First-principles data

ZnZrI$_6$ (R3, #146), +4.5% [11$\bar{2}$0]/[1$\bar{1}$00] shear strain by PBE+D3(BJ) → average nearest-neighbor distance ⟨d$_{NN}$⟩ 2.815 Å, minimum first-shell distance around Zn 2.778 Å, longest Zn bond length in the first coordination shell 2.923 Å
HfTa$_8$AlC$_6$ (P$\bar{6}$m2, #187) by MACE-MPA-0 (machine-learned potential) → B$_0$ 269 GPa
Ga$_5$AlP$_4$As$_2$ (P3m1, #156) by GGA-PBE → hole conductivity effective mass (directional harmonic mean) 0.173 mₑ, Hill shear modulus 44.62 GPa, Hill Young's modulus E$_H$ 109.1 GPa, elastic stiffness c11 127.5 GPa, elastic stiffness c12 36.10 GPa
Mg$_7$MnAs$_4$ (P$\bar{4}$2m, #111) by GGA-PBE → lattice constant a 6.225 Å, c 7.176 Å, crystallographic density D$_x$ 3.134 g/cm^3, average nearest-neighbor distance ⟨d$_{NN}$⟩ 2.646 Å, minimum first-shell distance around Mn 2.488 Å, longest Mn bond length in the first coordination shell 2.488 Å
B1 barium sulfide by r²SCAN → calculated smallest valence-to-conduction band gap at the same k-point 2.693 eV; vs expt.: smallest direct gap 3.94 eV (NaCl structure, 2 K, at X)
K2CuSb (Cmcm) by mBJ → electron effective mass m* 0.50 mₑ
orthorhombic tridymite (silica) (C222$_1$, #20) by PW91 → calculated smallest valence-to-conduction band gap at the same k-point 6.346 eV; vs expt.: SiO2 (P42/mnm): optical gap 8.75 eV (single crystal, 290 K, optical absorption threshold)
Sn$_2$WSiO$_8$ (R3m, #160) by r²SCAN → crystallographic density D$_x$ 3.014 g/cm^3, average nearest-neighbor distance ⟨d$_{NN}$⟩ 1.756 Å, lattice constant a 5.827 Å, c 32.46 Å, mean bond length between the W site and its 4 nearest neighbours 1.784 Å
GeSi$_2$N$_4$ (Pm, #6), +3% biaxial (001) strain at constant perpendicular cell length by HSE06@PBE → calculated band-gap energy 4.26 eV
Y$_4$MnFe$_3$Si$_4$ (P$\bar{4}$m2, #115) by GGA-PBEsol → magnetic moment per atom 0.19 Bohr magnetons per atom
manganese disilicide (I4/mmm, #139) by GGA-PBE → crystallographic density D$_x$ 5.202 g/cm^3, average nearest-neighbor distance ⟨d$_{NN}$⟩ 2.427 Å, lattice constant a 3.104 Å, c 7.362 Å, shortest Mn–X distance (X any atom) 2.481 Å; vs expt.: MnSi2 (tetragonal): density 5.24 g/cm³
FeCoMnNi (Pmmm, #47) by revTPSS → magnetic moment per atom 1.17 Bohr magnetons per atom; vs expt.: FeCoMnNi (fcc, Fm-3m): saturation moment per atom 0.19 μB (as-cast, not at 0 K)
HfTaSi (Ima2, #46) by PET-OMAD-S (machine-learned potential) (remark: without LO-TO splitting) → highest Γ-point phonon frequency 376 1/cm
KBiO$_2$ (R$\bar{3}$m, #166), pressurized to 2.5 GPa by r2SCAN+D3(BJ) → electron effective mass m* 0.36 mₑ
ZnCrMnO$_4$ (C2/c, #15) by r²SCAN → largest local magnetic moment (spin contribution) 3.740 μ_B
Sc4GeAlC2 (P-6m2), +1.5% uniaxial strain along [0001] by LDA → density of states within about 0.2 eV of the Fermi energy 0.477 states/eV per atom